DFT results

HfO<sub>3</sub>Pb (R3m, #160); DFT-r2SCAN; minimum optical phonon frequency ω<sub>min</sub> at the Γ point (imaginary modes negative) 77.00 cm⁻¹; one-third of the trace of the high-frequency dielectric tensor 5.316; long-wavelength refractive index n<sub>∞</sub> averaged over polarisation directions 2.306; birefringence n<sub>∥</sub> − n<sub>⊥</sub> relative to the optic axis -0.037
rhombohedral BaTiO3 (R3m), +2.25% uniaxial strain along [11-20]; DFT-r2SCAN; minimum optical phonon frequency ω<sub>min</sub> at the Γ point (imaginary modes negative) 99.13 cm⁻¹; one-third of the trace of the high-frequency dielectric tensor 5.179; long-wavelength refractive index n<sub>∞</sub> averaged over polarisation directions 2.276; vs measured: unstrained BaTiO3 (perovskite, P4mm): refractive index = 2.4; unstrained BaTiO3 (tetragonal perovskite, P4mm): electronic permittivity = 5.3 (single crystal, ellipsometry)
Cs<sub>2</sub>OSb<sub>2</sub>Te<sub>3</sub> (P1, #1); DFT-r2SCAN; minimum optical phonon frequency ω<sub>min</sub> at the Γ point (imaginary modes negative) 24.37 cm⁻¹; long-wavelength refractive index n<sub>∞</sub> averaged over polarisation directions 2.461
Mg2CaBN3 (P63/mmc); HSE12; minimum optical phonon frequency ω<sub>min</sub> at the Γ point (imaginary modes negative) 48.81 cm⁻¹
FeV<sub>2</sub> (P-3m1, #164), at p = 2.5 GPa; HISS; minimum optical phonon frequency ω<sub>min</sub> at the Γ point (imaginary modes negative) 275.6 cm⁻¹
Hf<sub>2</sub>N<sub>6</sub>Ti<sub>3</sub>Zr (C2/m, #12), uniaxially strained by -0.8% along [100]; DFT-r2SCAN; minimum optical phonon frequency ω<sub>min</sub> at the Γ point (imaginary modes negative) 85.02 cm⁻¹
AlCl2F4Tl (C2/m); PET-MAD-S 1.6 (machine-learned potential); minimum optical phonon frequency ω<sub>min</sub> at the Γ point (imaginary modes negative) 88.69 cm⁻¹
NbO<sub>4</sub>Sc (C2/m, #12); DFT-r2SCAN; minimum optical phonon frequency ω<sub>min</sub> at the Γ point (imaginary modes negative) 83.63 cm⁻¹; one-third of the trace of the high-frequency dielectric tensor 4.286; long-wavelength refractive index n<sub>∞</sub> averaged over polarisation directions 2.070
3R-MoS2 (R3m), +1% uniaxial strain along [0001]; r2SCAN+D3(BJ); minimum optical phonon frequency ω<sub>min</sub> at the Γ point (imaginary modes negative) 288.5 cm⁻¹; average κ<sub>L</sub> at 300 K 67.99 W/(m·K); κ<sub>lat</sub> ⊥ c at 300 K 100.6 W/(m·K); κ<sub>L</sub>,c(300 K) 2.822 W/(m·K); direction-averaged lattice contribution to the thermal conductivity at 300 K with every element isotopically pure 80.62 W/(m·K); vs measured: unstrained MoS2 (P63/mmc): thermal conductivity = 52 W/(m K) (298 K, few-layer), thermal conductivity = 50 W/(m K) (in the basal plane, bulk), thermal conductivity = 3.5 W/(m K) (along c, 295 K, picosecond transient thermoreflectance)
Pd<sub>5</sub>Pt (Cmmm, #65); DFT-PBEsol; minimum optical phonon frequency ω<sub>min</sub> at the Γ point (imaginary modes negative) 120.7 cm⁻¹
As<sub>2</sub>B<sub>4</sub>NSb (I-42m, #121), at p = 0.5 GPa; DFT-r2SCAN; minimum optical phonon frequency ω<sub>min</sub> at the Γ point (imaginary modes negative) 193.2 cm⁻¹
W4MoAl (P4/mmm); PET-MAD-S 1.6 (machine-learned potential); minimum optical phonon frequency ω<sub>min</sub> at the Γ point (imaginary modes negative) 77.56 cm⁻¹
Al<sub>2</sub>O<sub>5</sub>Sr<sub>2</sub> (C2/m, #12); DFT-HSE06; minimum optical phonon frequency ω<sub>min</sub> at the Γ point (imaginary modes negative) 104.7 cm⁻¹
GaInO<sub>7</sub>Zn<sub>4</sub> (P6<sub>3</sub>/mmc, #194), under biaxial strain of +1.2% in the (0001) plane; DFT-PBEsol; minimum optical phonon frequency ω<sub>min</sub> at the Γ point (imaginary modes negative) 25.69 cm⁻¹
chalcopyrite AgAlS2 (I-42d), at 1 GPa; DFT-PBEsol; minimum optical phonon frequency ω<sub>min</sub> at the Γ point (imaginary modes negative) 31.62 cm⁻¹; one-third of the trace of the high-frequency dielectric tensor 6.166; long-wavelength refractive index n<sub>∞</sub> averaged over polarisation directions 2.483; birefringence n<sub>∥</sub> − n<sub>⊥</sub> relative to the optic axis -0.072; vs measured: AgAlS2 (chalcopyrite, I-42d) at ambient pressure: refractive index = 2.3
In<sub>3</sub>NP<sub>2</sub> (Imm2, #44); DFT-r2SCAN; minimum optical phonon frequency ω<sub>min</sub> at the Γ point (imaginary modes negative) 70.35 cm⁻¹
NiPtGe (F-43m); PET-OMat-S (machine-learned potential); minimum optical phonon frequency ω<sub>min</sub> at the Γ point (imaginary modes negative) 164.6 cm⁻¹
Be<sub>3</sub>MgTe<sub>4</sub> (P-43m, #215); DFT-HSE06; minimum optical phonon frequency ω<sub>min</sub> at the Γ point (imaginary modes negative) 82.21 cm⁻¹
F<sub>6</sub>K<sub>2</sub>NaZn (I4/m, #87); DFT-r2SCAN (remark: doubtful); minimum optical phonon frequency ω<sub>min</sub> at the Γ point (imaginary modes negative) 21.57 cm⁻¹
ordered Ba<sub>0.5</sub>Ca<sub>0.5</sub>Te (P4/mmm, #123); DFT-r2SCAN; minimum optical phonon frequency ω<sub>min</sub> at the Γ point (imaginary modes negative) 44.11 cm⁻¹
monoclinic GaTe (C2/m), +4.5% uniaxial strain along [010]; PET-OMat-S+D3(BJ) (machine-learned potential); minimum optical phonon frequency ω<sub>min</sub> at the Γ point (imaginary modes negative) 36.21 cm⁻¹
Cd<sub>3</sub>S<sub>2</sub>Se<sub>2</sub>Sn (R3m, #160); PET-MAD-S 1.6 (machine-learned potential); minimum optical phonon frequency ω<sub>min</sub> at the Γ point (imaginary modes negative) 47.94 cm⁻¹
ScSn (Cmcm, #63); DFT (LDA); minimum optical phonon frequency ω<sub>min</sub> at the Γ point (imaginary modes negative) 72.46 cm⁻¹
InNi<sub>2</sub>PdSb (P3m1, #156), at p = 2.5 GPa; MACE-MPA-0 (machine-learned potential); minimum optical phonon frequency ω<sub>min</sub> at the Γ point (imaginary modes negative) 73.90 cm⁻¹
Ru3ZnGa2 (P4/mmm); DFT-r2SCAN; minimum optical phonon frequency ω<sub>min</sub> at the Γ point (imaginary modes negative) 112.7 cm⁻¹
Cd<sub>3</sub>MgTe<sub>7</sub>Zn<sub>3</sub> (R3m, #160); DFT-r2SCAN; minimum optical phonon frequency ω<sub>min</sub> at the Γ point (imaginary modes negative) 18.50 cm⁻¹
Ta4Nb3 (P6/mmm), -2.4% biaxial strain in the (0001) plane; DFT-HSE06; minimum optical phonon frequency ω<sub>min</sub> at the Γ point (imaginary modes negative) 93.68 cm⁻¹
MgO<sub>3</sub>Si (R3c, #161); rigid-ion Morse (force field); minimum optical phonon frequency ω<sub>min</sub> at the Γ point (imaginary modes negative) 200.6 cm⁻¹
N<sub>2</sub>OTaY (Pmc2<sub>1</sub>, #26); DFT-r2SCAN; minimum optical phonon frequency ω<sub>min</sub> at the Γ point (imaginary modes negative) 90.94 cm⁻¹
IrSe<sub>4</sub>Sn (C2/m, #12), under biaxial strain of +0.8% in the (100) plane; rVV10; minimum optical phonon frequency ω<sub>min</sub> at the Γ point (imaginary modes negative) 58.42 cm⁻¹
PdPt<sub>6</sub>Ti (P4/mmm, #123), at p = 5 GPa; PET-OMAD-S (machine-learned potential); minimum optical phonon frequency ω<sub>min</sub> at the Γ point (imaginary modes negative) 91.24 cm⁻¹
P<sub>2</sub>SeY<sub>3</sub> (Immm, #71); DFT-PBEsol; minimum optical phonon frequency ω<sub>min</sub> at the Γ point (imaginary modes negative) 105.4 cm⁻¹